First-principles data

With DD-r2SCANH, we obtain for a neutral lithium vacancy in FrLiMgTe2 (I-4m2) (supercell size: 25 atoms) a computed widest gap in the density of states around EF of 3.145 eV, a computed HOMO-LUMO energy gap ΔEHL of 0.528 eV, a total magnetization of the cell of 1 μB and a maximum spin magnetic moment on a single atom of 0.142 μB.

With HISS, we obtain for NaBiZr2O6 (C2/m) a computed widest gap in the density of states around EF of 4.750 eV and a computed HOMO-LUMO energy gap ΔEHL of 4.750 eV.

Calculations on SnGe6Se3Te4 (Cm) with LDA yield a computed widest gap in the density of states around EF of 0.283 eV and a computed HOMO-LUMO energy gap ΔEHL of 0.283 eV.

With AM05+U, we obtain for a tin substitutional on titanium (site 2 of 3) in SrPb2Ti3O9 (Pm) (substituted fraction x = 1/6) a computed widest gap in the density of states around EF of 2.817 eV and a computed HOMO-LUMO energy gap ΔEHL of 2.817 eV.

Calculations on a tantalum substitutional on titanium in CaPd3Ti4O12 (Im-3) (substituted fraction x = 1/8) with HSE06 yield a computed widest gap in the density of states around EF of 2.041 eV and a computed HOMO-LUMO energy gap ΔEHL of 0.000 eV.

Calculations on Te substituting for S (4-fold site) in Bi2OS2 (P4/nmm) (12.5% Te) with N12-SX (remark: doubtful) yield a computed widest gap in the density of states around EF of 1.162 eV and a computed HOMO-LUMO energy gap ΔEHL of 1.162 eV. As measured, Bi2OS2 (P4/nmm) has an optical gap of 0.99 eV (from a Tauc plot that assumes a direct transition, at an unstated temperature, by diffuse reflectance, on a powder).

With HSEsol, we obtain for a hafnium substitutional on lutetium in KLi2LuSb2 (P-3m1) (substituted fraction x = 1/4) a computed widest gap in the density of states around EF of 0.483 eV, a computed HOMO-LUMO energy gap ΔEHL of 0.000 eV, a total magnetization of the cell of 1 μB and a maximum spin magnetic moment on a single atom of 0.450 μB.

With CAM-B3LYP, we obtain for Si8C7Ge (Amm2) a computed widest gap in the density of states around EF of 3.924 eV and a computed HOMO-LUMO energy gap ΔEHL of 3.924 eV.

Calculations on a tellurium substitutional on arsenic (6-fold site) in Sr2CdAs2 (Cmc21) (substituted fraction x = 1/12) with mTASK yield a computed widest gap in the density of states around EF of 1.805 eV and a computed HOMO-LUMO energy gap ΔEHL of 0.000 eV.

Calculations on a selenium substitutional on bismuth in K4Na2AsBi (P-6m2) (substituted fraction x = 1/4) with HSE06 yield a computed widest gap in the density of states around EF of 0.308 eV and a computed HOMO-LUMO energy gap ΔEHL of 0.000 eV.

Calculations on Zn4SeTe3 (P-43m) with HSE12 yield a computed widest gap in the density of states around EF of 2.327 eV and a computed HOMO-LUMO energy gap ΔEHL of 2.327 eV.

With PBEsol, we obtain for LiSnBr3 (R3c) a computed widest gap in the density of states around EF of 2.679 eV and a computed HOMO-LUMO energy gap ΔEHL of 2.679 eV.